| Crystal | Symmetry | System | expt. | Functional | Result |
|---|---|---|---|---|---|
| Ni3Ru4 | I4/mmm | - | - | MACE-MPA-0 (machine-learned potential) | elastic stiffness constant C44 153.9 GPa; ν_VRH 0.281; longitudinal acoustic velocity (polycrystalline average) 6.196 km/s; polycrystalline transverse sound velocity 3.422 km/s; elastic Debye temperature θ_D 485.0 K |
| Zn2PBr | P-6m2 | - | - | LDA | elastic stiffness constant C44 24.72 GPa |
| ordered Ga0.25In0.75As0.5Sb0.5 | P3m1 | - | - | SevenNet-0 (machine-learned potential) | elastic stiffness constant C44 13.51 GPa |
| MoMg2B6 | P6/mmm | - | - | PET-OMat-S (machine-learned potential) | elastic stiffness constant C44 88.64 GPa |
| ordered NaBeAs0.5Sb0.5 | P-6m2 | - | - | PET-MAD-S 1.6 (machine-learned potential) | elastic stiffness constant C44 15.54 GPa; ν_VRH 0.196; longitudinal acoustic velocity (polycrystalline average) 4.728 km/s; polycrystalline transverse sound velocity 2.908 km/s; elastic Debye temperature θ_D 346.6 K |
| ordered In0.25Sc0.25Al0.5N | P-42m | - | - | PET-OMat-S (machine-learned potential) | elastic stiffness constant C44 91.37 GPa; ν_VRH 0.293; longitudinal acoustic velocity (polycrystalline average) 7.622 km/s; polycrystalline transverse sound velocity 4.122 km/s; elastic Debye temperature θ_D 584.9 K |
| Cu3SbS3 | R3c | - | - | PET-OMat-S+D3(BJ) (machine-learned potential) | elastic stiffness constant C44 29.21 GPa; ν_VRH 0.335; longitudinal acoustic velocity (polycrystalline average) 3.612 km/s; polycrystalline transverse sound velocity 1.799 km/s; elastic Debye temperature θ_D 232.7 K |
| Mo4CrVN6 | P3m1 | - | - | PET-OMat-S (machine-learned potential) | elastic stiffness constant C44 264.9 GPa; ν_VRH 0.229; longitudinal acoustic velocity (polycrystalline average) 8.476 km/s; polycrystalline transverse sound velocity 5.027 km/s; elastic Debye temperature θ_D 780.7 K |
| MoZr2N3 | P-3m1 | - | - | PET-OMAD-S (machine-learned potential) | elastic stiffness constant C44 175.8 GPa; ν_VRH 0.364; longitudinal acoustic velocity (polycrystalline average) 6.821 km/s; polycrystalline transverse sound velocity 3.158 km/s; elastic Debye temperature θ_D 474.9 K |
| ordered In0.5Ga0.5N | P3m1 | - | - | PET-MAD-S 1.6 (machine-learned potential) | elastic stiffness constant C44 62.88 GPa |
| PdSe | P42/m | - | - | MACE-MPA-0 (machine-learned potential) | elastic stiffness constant C44 20.33 GPa |
| cubic perovskite FeBaO3 | - | - | - | PBEsol | elastic stiffness constant C44 119.0 GPa; max. atomic spin moment m_s 2.798 Bohr magnetons; ν_VRH 0.238; longitudinal acoustic velocity (polycrystalline average) 6.489 km/s; polycrystalline transverse sound velocity 3.803 km/s; elastic Debye temperature θ_D 552.0 K |
| Cu2Mn6CO | P4/mmm | - | - | MACE-MPA-0 (machine-learned potential) | elastic stiffness constant C44 39.03 GPa; ν_VRH 0.262; longitudinal acoustic velocity (polycrystalline average) 4.926 km/s; polycrystalline transverse sound velocity 2.797 km/s; elastic Debye temperature θ_D 388.1 K |
| ZrSiSe | P4/nmm | on the lattice of ZrSiS | - | PBE | elastic stiffness constant C44 104.1 GPa; ν_VRH 0.250; longitudinal acoustic velocity (polycrystalline average) 6.725 km/s; polycrystalline transverse sound velocity 3.881 km/s; elastic Debye temperature θ_D 497.7 K |
| Ru9MoNb2 | P4/mmm | - | - | PET-OMat-S (machine-learned potential) | elastic stiffness constant C44 164.6 GPa; ν_VRH 0.298; longitudinal acoustic velocity (polycrystalline average) 6.148 km/s; polycrystalline transverse sound velocity 3.299 km/s; elastic Debye temperature θ_D 448.2 K |
| fcc Au | - | - | C44 = 42 GPa (fcc), Poisson's ratio = 0.42 (fcc), longitudinal speed of sound = 3.2 km/s, transverse speed of sound = 1200 m/s (293 K, hard-drawn), Debye temperature = 162 K (fcc) | PBE | elastic stiffness constant C44 27.73 GPa; ν_VRH 0.434; longitudinal acoustic velocity (polycrystalline average) 3.023 km/s; polycrystalline transverse sound velocity 1.034 km/s; elastic Debye temperature θ_D 133.2 K |
| NbSi3C2Ge2 | P3m1 | - | - | PET-MAD-S 1.6 (machine-learned potential) | elastic stiffness constant C44 32.43 GPa; ν_VRH 0.331; longitudinal acoustic velocity (polycrystalline average) 6.356 km/s; polycrystalline transverse sound velocity 3.194 km/s; elastic Debye temperature θ_D 421.8 K |
| TiCo2MnO6 | R3 | - | - | PET-OMat-S (machine-learned potential) | elastic stiffness constant C44 55.26 GPa; ν_VRH 0.321; longitudinal acoustic velocity (polycrystalline average) 7.059 km/s; polycrystalline transverse sound velocity 3.625 km/s; elastic Debye temperature θ_D 555.1 K |
| ZrTaCN | P3m1 | - | - | PET-OMat-S (machine-learned potential) | elastic stiffness constant C44 64.89 GPa |
| LiAlO2 | P41212 | - | LiAlO2 (phase not stated): Debye temperature = 676 K (calorimetric, low-temperature heat capacity) | rigid-ion Morse (force field) | elastic stiffness constant C44 53.10 GPa; ν_VRH 0.418; longitudinal acoustic velocity (polycrystalline average) 7.542 km/s; polycrystalline transverse sound velocity 2.823 km/s; elastic Debye temperature θ_D 442.5 K |
| MnFeCo3Ni3 | P4mm | - | - | MACE-MPA-0 (machine-learned potential) | elastic stiffness constant C44 122.9 GPa; ν_VRH 0.285; longitudinal acoustic velocity (polycrystalline average) 5.719 km/s; polycrystalline transverse sound velocity 3.136 km/s; elastic Debye temperature θ_D 464.1 K |
| TiCrN2 | P-3m1 | - | - | PET-OMat-S (machine-learned potential) | elastic stiffness constant C44 155.4 GPa; ν_VRH 0.247; longitudinal acoustic velocity (polycrystalline average) 8.415 km/s; polycrystalline transverse sound velocity 4.877 km/s; elastic Debye temperature θ_D 768.9 K |
| AlGa5N6 | P3m1 | - | - | GFN1-xTB (tight binding) | elastic stiffness constant C44 41.93 GPa; ν_VRH 0.273; H_V (empirical estimate) 7.855 GPa; longitudinal acoustic velocity (polycrystalline average) 5.808 km/s; polycrystalline transverse sound velocity 3.243 km/s; elastic Debye temperature θ_D 458.8 K |
| InCuTe2 | P3m1 | - | InCuTe2 (I-42d): longitudinal speed of sound = 3.52 km/s (at room temperature, by ultrasonic pulse-echo, on a polycrystal), transverse speed of sound = 1.853 km/s (polycrystal, 295 K, ultrasonic pulse-echo); InCuTe2 (chalcopyrite, I-42d): Debye temperature = 191 K (calorimetric, 0 K value, low-temperature specific heat); InCuTe2 (I-42d): Poisson's ratio = 0.313 | PET-MAD-S 1.6 (machine-learned potential) | elastic stiffness constant C44 11.76 GPa; ν_VRH 0.332; longitudinal acoustic velocity (polycrystalline average) 3.381 km/s; polycrystalline transverse sound velocity 1.697 km/s; elastic Debye temperature θ_D 181.9 K |
| TiPbSr2O6 | P4/mmm | - | - | MACE-MPA-0 (machine-learned potential) | elastic stiffness constant C44 62.41 GPa; ν_VRH 0.263; longitudinal acoustic velocity (polycrystalline average) 6.062 km/s; polycrystalline transverse sound velocity 3.439 km/s; elastic Debye temperature θ_D 472.3 K |
| face-centered cubic Ir | - | - | C44 = 270 GPa (0 K), Poisson's ratio = 0.26, longitudinal speed of sound = 5.38 km/s (298 K), transverse speed of sound = 3050 m/s (fcc), Debye temperature = 420 K (calorimetric, limit T to 0 K) | r2SCAN | elastic stiffness constant C44 269.6 GPa; ν_VRH 0.243; longitudinal acoustic velocity (polycrystalline average) 5.575 km/s; polycrystalline transverse sound velocity 3.249 km/s; elastic Debye temperature θ_D 442.2 K |
| L12 Rh3Nb | - | - | - | PBE | elastic stiffness constant C44 183.2 GPa; ν_VRH 0.252; longitudinal acoustic velocity (polycrystalline average) 6.369 km/s; polycrystalline transverse sound velocity 3.668 km/s; elastic Debye temperature θ_D 492.6 K |
| ZrW3C4 | R-3m | - | - | SevenNet-l3i5 (machine-learned potential) | elastic stiffness constant C44 78.58 GPa; ν_VRH 0.406; longitudinal acoustic velocity (polycrystalline average) 5.464 km/s; polycrystalline transverse sound velocity 2.173 km/s; elastic Debye temperature θ_D 328.9 K |
| GaAlHgSe4 | I-4 | - | - | PET-MAD-S 1.6 (machine-learned potential) | elastic stiffness constant C44 30.70 GPa; ν_VRH 0.259; longitudinal acoustic velocity (polycrystalline average) 3.423 km/s; polycrystalline transverse sound velocity 1.952 km/s; elastic Debye temperature θ_D 217.5 K |
| AlIn2P2As | P3m1 | - | - | GFN1-xTB (tight binding) | elastic stiffness constant C44 16.77 GPa; ν_VRH 0.345; H_V (empirical estimate) 3.264 GPa; longitudinal acoustic velocity (polycrystalline average) 4.560 km/s; polycrystalline transverse sound velocity 2.218 km/s; elastic Debye temperature θ_D 254.5 K |
| Ca2LaRuO6 | R-3 | on the lattice of Ba2LaRuO6 | - | MACE-MPA-0 (machine-learned potential) | elastic stiffness constant C44 38.82 GPa; ν_VRH 0.207; longitudinal acoustic velocity (polycrystalline average) 5.091 km/s; polycrystalline transverse sound velocity 3.094 km/s; elastic Debye temperature θ_D 402.9 K |
| MgSnAs2 | P3m1 | - | - | SevenNet-l3i5 (machine-learned potential) | elastic stiffness constant C44 12.27 GPa; ν_VRH 0.354; longitudinal acoustic velocity (polycrystalline average) 3.850 km/s; polycrystalline transverse sound velocity 1.830 km/s; elastic Debye temperature θ_D 200.8 K |